Formula & Space group & System & Method & Computed bandgap [eV] & measured \\
\hline
LiAlH4 & I41/a & - & DD-RSH-CAM & 6.25 & - \\
tetragonal NaTl$_{2}$InSe$_{4}$ & I422 & - & DFT (r2SCAN) & 0.63 & - \\
tetragonal KTl$_{2}$NbTe$_{4}$ & I$\bar{4}$2m & - & hybrid DFT (HSE06) & 1.80 & - \\
orthorhombic MgH(BH$_{4}$) & P2$_{1}$2$_{1}$2$_{1}$ & - & evGW0 & 9.63 & - \\
K2Ni3Te4 & R-3m & - & DFT (r2SCAN) & 0.36 & - \\
orthorhombic Cs$_{2}$PtTe$_{2}$ & Immm & start: HSE06 & GW (G0W0 from HSE06) & 2.28 & - \\
Hg9O6Br2 & P-1 & - & hybrid DFT (HSE06) & 2.07 & - \\
tetragonal CsTl$_{4}$I$_{5}$ & P4/mmm & - & hybrid DFT (HSE06) & 2.55 & - \\
YH2BO4 & Fdd2 & - & r2SCAN+rVV10 & 5.55 & - \\
tetragonal ytterbium nickel borocarbide (YbNi$_{2}$B$_{2}$C) & I4/mmm & - & DFT (r2SCAN) & 0.00 & band gap 0 eV (a metal, no gap) \\
Al2AsP & I-42d & - & r2SCANh & 2.29 & - \\
monoclinic K$_{3}$TlO$_{3}$ & P2$_{1}$/c & - & DFT (r2SCAN) & 1.62 & - \\
monoclinic NH$_{4}$PBr$_{4}$ & P2$_{1}$ & - & r2SCAN+D4 & 3.15 & - \\
rhombohedral SrHfF$_{6}$ & R$\bar{3}$m & - & hybrid DFT (HSE06) & 9.07 & - \\
trigonal SrFeBe$_{2}$H$_{8}$ & P$\bar{3}$m1 & - & hybrid DFT (HSE06) & 3.70 & - \\
monoclinic potassium bisulfate (KHSO$_{4}$) & P2$_{1}$ & start: r²SCAN & GW (G0W0 from r2SCAN) & 9.72 & - \\
Ca2CrF6 & Imma & - & DFT (PBE) & 1.32 & - \\
tetragonal Na$_{2}$VSiO$_{5}$ & P4/nmm & - & DFT (PBEsol) & 0.65 & - \\
LaCo5P3 & Cmcm & - & DFT (r2SCAN) & 0.00 & - \\
Y2Te3 & C2/m & - & r2SCAN+rVV10 & 1.01 & - \\
Cs2AuCl4 & Cmmm & - & HSEsol & 1.43 & - \\
barite (barium sulfate) & - & - & hybrid DFT (HSE06) & 8.06 & - \\
CsAlGe2O6 & I4_1/a & - & r2SCAN+rVV10 & 4.49 & - \\
monoclinic La$_{3}$FeSb$_{6}$ & C2/m & - & DFT (r2SCAN) & 0.00 & - \\
tetragonal Na$_{4}$WO$_{5}$ & I4 & - & DFT (PBE) & 3.58 & - \\
orthorhombic TlAgTe & Pnma & - & HSEsol & 0.83 & - \\
Sillén-type BaBiO2Br & Cmcm & - & r2SCANh & 4.27 & - \\
monoclinic K$_{4}$Na$_{3}$Tl$_{2}$Lu$_{9}$O$_{18}$ & C2/m & - & r2SCANh & 4.10 & - \\
MgTi2NbN5 & Cm & - & hybrid DFT (HSE06) & 2.39 & - \\
orthorhombic Ba$_{2}$La$_{2}$Cu$_{2}$ZnSiO$_{10}$ & Fmm2 & - & hybrid DFT (HSE06) & 2.89 & - \\
KNaSiF6 & Pna21 & start: r²SCAN & GW (G0W0 from r2SCAN) & 12.67 & - \\
tetragonal KLaTe$_{4}$ & P4/nbm & - & hybrid DFT (HSE06) & 1.00 & - \\